Calculated properties

Q: What does the study of a defect (r²SCAN, against HSE06's band edges, with one trapped carrier's self-interaction removed) give for an interstitial Li atom in ordered Zr₀.₅Ti₀.₅O₂ (No. 18)?
A: The defect's formation energy in mid-gap, under the growth that favours it is -1.21 eV and the interstitial's formation energy in mid-gap, from its element is -2.97 eV.

Task: estimate the DFT-PBEsol result for Hf₂ZrNi₄Si₄ (hafnium zirconium nickel silicide) (No. 71).
Answer: volume 14 Å³/atom

Q: What does r²SCAN+rVV10 give for the (012) Cu2 Hg1 S2 Sn1 Te2 surface (No. 42)?
A: The surface energy is 0.4 J/m2.

Task: estimate the DFT (r2SCAN) result for an interstitial Na atom in orthorhombic zirconium(IV) nitride.
Answer: volume that one added Na atom takes up 10.1 Å³ and change of the cell's net moment with one Na atom added 0.00 μB

Q: What does DD-RSH-CAM, as a correction to r²SCAN+rVV10 give for the (001) tetragonal barium tungstate surface?
A: The ionisation energy by DD-RSH-CAM is 9.34 eV and the electron affinity by DD-RSH-CAM is 1.03 eV.

Task: estimate the DFT (r2SCAN) result for the (101̄1) surface plane of HfTiInN (hafnium titanium indium nitride) (No. 164).
Answer: work function 3.9 eV

Task: estimate the DFT (r2SCAN) result for ordered GaSb₀.₁₂₅As₀.₈₇₅ (No. 216).
Answer: binding energy of a hydrogen-like donor 2.8 meV, orbital radius of a hydrogen-like donor 178.8 Å and static permittivity that screens a point charge 14.3

Q: What does DFT (r2SCAN) give for the (100) surface plane of Nb₄CrSi₃ (niobium chromium silicide) (No. 140)?
A: The work function is 4.4 eV.

Q: What does hybrid DFT (HSE06) give for ordered Sr₀.₂₅Ca₀.₇₅SnO₃ (No. 6)?
A: The computed band gap is 4.0 eV.

Task: estimate the r²SCAN+rVV10 result for the (110) ordered BiTe₀.₅Se₂.₅ surface (No. 63).
Answer: surface energy 0.2 J/m2

Experimentally, InAs (wurtzite, P63mc) has a band gap of 0.44 eV (nanostructure, 300 K, polarized photocurrent spectroscopy) and a band gap of 0.48 eV (nanostructure, 10 K, polarized photocurrent spectroscopy). Experimentally, InAs (zincblende, F-43m) has a density of 5.667 g/cm³.
Q: What does HSE06+D3 give for wurtzite indium arsenide (No. 186)?
A: The computed least direct gap is 0.65 eV, the computed band gap with spin-orbit coupling is 0.52 eV, the density is 5.76 g/cm³ and the energy above competing phases is 9 meV/atom.

Task: estimate the r²SCAN+rVV10 result for Ca1 Ho2 Se2 Te2 (No. 10).
Answer: density 6.02 g/cm³ and energy above competing phases 26 meV/atom

Task: estimate the DFT (r2SCAN) result for TaGa₂ intermetallic (No. 63) (face: (0 1 0)).
Answer: surface energy of the lowest termination of (010) 1.23 J/m²

Task: estimate the DFT (r2SCAN) result for Nb₃Zn₂N (niobium zinc nitride) (No. 213).
Answer: shear modulus 121 GPa and Young's modulus 304 GPa

Q: What does r²SCAN+rVV10 give for Sc4Al2O (I4/mmm)?
A: The elongation of the equilibrium shape is 1, the flatness of the equilibrium shape is 1.47, the share of the equilibrium shape on its main form of face is 33 %, the mean surface energy of the equilibrium shape is 1.335 J/m², the formation energy of a 5 nm particle is -0.943 eV per atom and the sphericity of the equilibrium shape is 0.92.

Q: What does DFT (r2SCAN) give for TcGe₆₃ (technetium germanide) (No. 215) (remark: the magnetic order is undecided)?
A: The net magnetic moment is 0.0 μB/atom.

Q: What does hybrid DFT (HSE06) give for O5 P1 Sb1 (No. 15)?
A: The computed band gap is 4.9 eV.

Q: What does DFT (r2SCAN) give for Nb₂PdBe₃ intermetallic (No. 194) (remark: the magnetic order is undecided)?
A: The net magnetic moment is 0.0 μB/atom.

Task: estimate the DFT (r2SCAN) result for C1 Co2 Ge1 La1 (No. 63).
Answer: net magnetic moment 0.0 μB/atom

Task: estimate the TASK result for Sc(TeO3)F (P21/m).
Answer: computed excess of the least direct gap over the band gap in TASK 0.10 eV

Task: estimate the DFT (r2SCAN) result for Er5NiS4 (I4/m).
Answer: shear modulus 52 GPa and Young's modulus 131 GPa

Q: What does r²SCAN+rVV10 give for LuNi (Pnma)?
A: The bulk modulus is 99 GPa.

Q: What does the study of doping limits (r²SCAN, against HSE06's band edges) give for β-NaFeO2-type magnesium silicon nitride?
A: The p-type doping limit above the valence-band top is 0.65 eV, the n-type doping limit below the conduction-band bottom is 0.83 eV and the lower doping limit is 0.65 eV.

Q: What does the study of a defect (r²SCAN, against HSE06's band edges) give for an interstitial Ni atom in ordered Ge₀.₂₅Si₀.₇₅ (No. 115)?
A: The defect's formation energy in mid-gap, under the growth that favours it is 2.09 eV and the interstitial's formation energy in mid-gap, from its element is 1.04 eV.